DFT results

* Na2Cu4S3 (C2/m): r2SCAN meta-GGA theoretical energy gap 0.13 eV
* RuIr2 (Immm): r2SCAN meta-GGA line resistivity at 8 nm linewidth and 300 K (square cross-section, r2SCAN) 10.6 μΩ·cm
* YCuSi (P63/mmc): r2SCAN meta-GGA average energy of a set of vacancies 2.11 eV
* ordered Sn0.5Ge0.5O2 (Cmmm): an optimally tuned hybrid (PBE-based, with a spin-orbit correction) theoretical lowest direct band gap minus fundamental band gap from the optimally tuned hybrid 0.00 eV
* RuMo7Se16 (P1), spin polarization neglected: r²SCAN+rVV10 theoretical energy gap 0.36 eV
* Ba7ZnW8O32 (010) surface (P1): r2SCAN meta-GGA specific surface energy 0.33 J/m²
* Nb3Mo7 (10-1) surface (C2/m): r²SCAN+rVV10 specific surface energy 3.50 J/m²
* Ba24Zr5WO36 (P-3): r2SCAN meta-GGA ΔE_f -3.03 eV/atom
* Ti3SiC2 (P63/mmc): r2SCAN meta-GGA modulus of rigidity (G) 149 GPa, E-modulus 356 GPa; vs experiment: shear modulus 138 GPa (speed of sound), Young's modulus 333 GPa (ceramic)
* ordered MgTe0.75S0.25 (Pmm2), S-site P: the study of a defect (r²SCAN+rVV10, against HSE06's band edges, with one trapped carrier's self-interaction removed) defect formation energy (DFE) with E_F at the center of the band gap, under defect-favoring growth conditions 0.54 eV, defect formation energy at mid-gap on the lowest-energy site under the most favorable growth conditions 0.54 eV
* Ni7PdSi8 (10-1) surface (P-1), spin polarization neglected: r2SCAN meta-GGA specific surface energy 1.82 J/m²
* Ge15TaTe8Se8 (P1): r2SCAN meta-GGA average volume per atom 25.8 Å^3/atom